Computed values

[r2SCAN] Cd2PbSiAs4 (space group I-42m, No. 121): ρ = 5.856 g cm⁻³, average nearest-neighbor distance = 2.488 angstrom, lattice parameter a = 5.950 angstrom, c-axis length = 12.17 angstrom, average distance from the Pb site to its 4 nearest neighbors = 2.779 angstrom
[r2SCAN] Sc-Ta-Mn compound Sc2TaMn (space group Imm2, No. 44): ρ = 7.321 g cm⁻³, average nearest-neighbor distance = 2.597 angstrom, lattice parameter a = 3.231 angstrom, b = 4.822 angstrom, c-axis length = 9.487 angstrom, average distance from the Mn site to its 8 nearest neighbors = 2.727 angstrom
[r2SCAN+rVV10] InAl3P4 (indium aluminum phosphide) (space group P3m1, No. 156): ρ = 3.075 g cm⁻³, average nearest-neighbor distance = 2.385 angstrom, lattice parameter a = 3.924 angstrom, c-axis length = 12.94 angstrom, average distance from the Al site to its 4 nearest neighbors = 2.385 angstrom
[PBEsol] Gd-Ag-In compound GdAgIn (space group P-62m, No. 189): ρ = 9.180 g cm⁻³, average nearest-neighbor distance = 2.925 angstrom, lattice parameter a = 7.679 angstrom, c-axis length = 4.038 angstrom, average distance from the Ag site to its 9 nearest neighbors = 2.989 angstrom
[PBEsol] La-Sn compound La5Sn3 (space group P63/mcm, No. 193): ρ = 6.648 g cm⁻³, average nearest-neighbor distance = 3.267 angstrom, lattice parameter a = 9.433 angstrom, c-axis length = 6.812 angstrom, average distance from the Sn site to its 9 nearest neighbors = 3.410 angstrom
[HSE06] CaSe (calcium selenide) (space group Pm-3m, No. 221): ρ = 4.109 g cm⁻³, average nearest-neighbor distance = 3.150 angstrom, lattice parameter a = 3.637 angstrom, average distance from the Ca site to its 8 nearest neighbors = 3.150 angstrom; vs observed: CaSe (Fm-3m): density = 3.82 g/cm³
[r2SCAN] Hg2SSe (space group I41/amd): ρ = 9.463 g cm⁻³, average nearest-neighbor distance = 2.749 angstrom, lattice parameter a = 5.672 angstrom, c-axis length = 11.17 angstrom, average distance from the Hg site to its 6 nearest neighbors = 2.823 angstrom
[PBEsol] Pt-Fe compound PtFe15 (space group Pm-3m, No. 221), uniaxial [001] strain of +0.5%: ρ = 9.456 g cm⁻³, average nearest-neighbor distance = 2.423 angstrom, shortest bond length from Pt to its first coordination sphere = 2.509 angstrom, d_max from Pt to its first coordination shell = 2.843 angstrom, mean transverse strain ε_trans = -0.172 %
[PBEsol] Y4InGaN2 (space group P-6m2): ρ = 5.915 g cm⁻³, average nearest-neighbor distance = 2.599 angstrom, lattice parameter a = 3.480 angstrom, c-axis length = 15.21 angstrom, average distance from the Y site to its 3 nearest neighbors = 2.409 angstrom
[r2SCAN] ZrFeSi (space group P4/nmm): ρ = 6.338 g cm⁻³, average nearest-neighbor distance = 2.445 angstrom, lattice parameter a = 3.850 angstrom, c-axis length = 6.191 angstrom, average distance from the Zr site to its 10 nearest neighbors = 2.825 angstrom
[PBEsol] Mn5MoSi2 (manganese molybdenum silicide) (space group P-4m2, No. 115): ρ = 7.799 g cm⁻³, average nearest-neighbor distance = 2.250 angstrom, lattice parameter a = 4.456 angstrom, c-axis length = 4.577 angstrom, average distance from the Mn site to its 14 nearest neighbors = 2.611 angstrom
[r2SCAN] Ru-Pd-Ni compound Ru6Pd5Ni (space group Immm, No. 71): ρ = 11.98 g cm⁻³, average nearest-neighbor distance = 2.640 angstrom, lattice parameter a = 3.759 angstrom, b = 7.818 angstrom, c-axis length = 11.29 angstrom, average distance from the Ru site to its 12 nearest neighbors = 2.695 angstrom
[r2SCAN] Pt6In (space group R-3): ρ = 18.98 g cm⁻³, average nearest-neighbor distance = 2.713 angstrom, lattice parameter a = 11.83 angstrom, c-axis length = 2.782 angstrom, average distance from the Pt site to its 14 nearest neighbors = 2.939 angstrom
[r2SCAN] AgCdF3 (silver cadmium fluoride) (space group Pm-3m, No. 221): ρ = 5.634 g cm⁻³, average nearest-neighbor distance = 2.350 angstrom, lattice parameter a = 4.340 angstrom, average distance from the Cd site to its 6 nearest neighbors = 2.170 angstrom
[PBEsol] MnS (manganese sulfide) (space group P63/mmc, No. 194) (remark: not the ground state): ρ = 5.838 g cm⁻³, average nearest-neighbor distance = 2.318 angstrom, lattice parameter a = 3.168 angstrom, c-axis length = 5.694 angstrom, average distance from the S site to its 6 nearest neighbors = 2.318 angstrom; vs observed: MnS (α, green, cubic, Fm-3m): density = 4.06 g/cm³
[r2SCAN] Ru3Ir2Si5 (ruthenium iridium silicide) (space group C2/m, No. 12): ρ = 10.73 g cm⁻³, average nearest-neighbor distance = 2.454 angstrom, lattice parameter a = 13.20 angstrom, b = 4.057 angstrom, c-axis length = 5.097 angstrom, conventional unit-cell parameter β = 110.2 deg
[r2SCAN] CuAg2N (copper silver nitride) (space group C2/m, No. 12): ρ = 8.909 g cm⁻³, average nearest-neighbor distance = 2.121 angstrom, lattice parameter a = 5.059 angstrom, b = 9.157 angstrom, c-axis length = 4.754 angstrom, conventional unit-cell parameter β = 96.85 deg
[r2SCAN] SrAuGa (space group Pnma): ρ = 8.315 g cm⁻³, average nearest-neighbor distance = 2.885 angstrom, lattice parameter a = 7.678 angstrom, b = 4.717 angstrom, c-axis length = 7.814 angstrom, average distance from the Sr site to its 16 nearest neighbors = 3.485 angstrom
[PBEsol] BeCdSi2As4 (space group I-4): ρ = 4.671 g cm⁻³, average nearest-neighbor distance = 2.345 angstrom, lattice parameter a = 5.575 angstrom, c-axis length = 10.92 angstrom, average distance from the Be site to its 4 nearest neighbors = 2.288 angstrom
[PBEsol] ikunolite (Bi4S3) (space group R-3m, No. 166): ρ = 8.082 g cm⁻³, average nearest-neighbor distance = 2.869 angstrom, lattice parameter a = 4.155 angstrom, c-axis length = 38.42 angstrom, average distance from the S site to the atoms in its nearest-neighbour shell = 2.865 angstrom; vs observed: density = 7.97 g/cm³ (ikunolite, natural mineral, about 8% of S replaced by Se, X-ray cell), a = 4.15, c = 39.19 Å (diffraction)
[r2SCAN] InBiSe2 (indium bismuth selenide) (space group Pm, No. 6): ρ = 7.140 g cm⁻³, average nearest-neighbor distance = 2.854 angstrom
[r2SCAN] Ca8Co (space group Fm-3m), +1.5% uniaxial strain along [110]: ρ = 1.810 g cm⁻³, average nearest-neighbor distance = 2.979 angstrom, shortest bond length from Ca to its first coordination sphere = 2.700 angstrom, d_max from Ca to its first coordination shell = 3.999 angstrom, mean transverse strain ε_trans = -0.366 %
[r2SCAN+rVV10] Sn2Se3Te (space group P3m1): ρ = 6.155 g cm⁻³, average nearest-neighbor distance = 2.833 angstrom, lattice parameter a = 3.892 angstrom, c-axis length = 12.38 angstrom, average distance from the Sn site to its 6 nearest neighbors = 2.930 angstrom
[PBEsol] Ru-Co-Ir compound RuCoIr6 (space group P4/mmm, No. 123): ρ = 20.15 g cm⁻³, average nearest-neighbor distance = 2.667 angstrom, lattice parameter a = 3.782 angstrom, c-axis length = 7.565 angstrom, average distance from the Co site to its 12 nearest neighbors = 2.667 angstrom